First-principles data

| formula | symmetry | system | theory | result | experimental value |
|---|---|---|---|---|---|
| Nb4C3N | P-6m2 | - | SCAN | density of states within about 0.4 eV of the Fermi energy 0.617 states/eV per atom | - |
| ZrSe3 | P21/m | neutral Se self-interstitial (Se(i)), 32-atom cell | PBE+D3(BJ) | density of states within about 0.4 eV of the Fermi energy 0.164 states/eV per atom | - |
| ZrTa3C4 | Pm-3m | Si at the C position (Si(C)) (next to 4 Ta and 2 Zr), 1 in 16 | GGA-PBE | density of states within about 0.4 eV of the Fermi energy 0.317 states/eV per atom | - |
| NiMg | Pm-3m | Ag at the Ni position (Ag(Ni)), 1 in 16 | WC | density of states within about 0.4 eV of the Fermi energy 0.493 states/eV per atom | - |
| orthorhombic Ag3Sn | - | Sb at the Sn position (Sb(Sn)), 25% Sb | PBE+D3 | density of states within about 0.4 eV of the Fermi energy 0.251 states/eV per atom | - |
| YSc2N3 | P-3m1 | neutral H interstitial, 24-atom cell | DFT-LDA | density of states within about 0.4 eV of the Fermi energy 0.084 states/eV per atom | - |
| W | Im-3m | - | WC | density of states within about 0.4 eV of the Fermi energy 0.495 states/eV per atom | - |
| FeI2 | P-3m1 | - | rev-vdW-DF2 | density of states within about 0.4 eV of the Fermi energy 1.030 states/eV per atom; largest local magnetic moment (spin contribution) 3.339 μB | ordered moment 3.7 μB (for Fe) |